Crystal & Symmetry & Functional & Volume [Å³/atom] & expt. \\
\hline
Zn$_{2}$AlO$_{2}$N & P6$_{3}$mc, #186 & DFT-HSE06 & 11.3 & - \\
MgGa2SiAs4 & I-42m & DFT-r2SCAN & 23.1 & - \\
Sr16Ge15NbO48 & Fm-3m & DFT-HSE06 & 11.2 & - \\
HoGa2 & P6/mmm & DFT-r2SCAN & 20.4 & volume = 20.51 Å³/atom (diffraction) \\
HfCuGe & Pnma, #62 & DFT-r2SCAN & 15.7 & - \\
TcZn15Sn16Sb16P16 & P1 & r²SCAN+rVV10 & 26.3 & - \\
Ti$_{3}$Co$_{2}$In$_{3}$ & P$\bar{6}$2m, #189 & DFT-r2SCAN & 16.6 & - \\
MoMn$_{8}$Ni$_{9}$Al$_{18}$ & C2/m, #12 & DFT-r2SCAN & 12.8 & - \\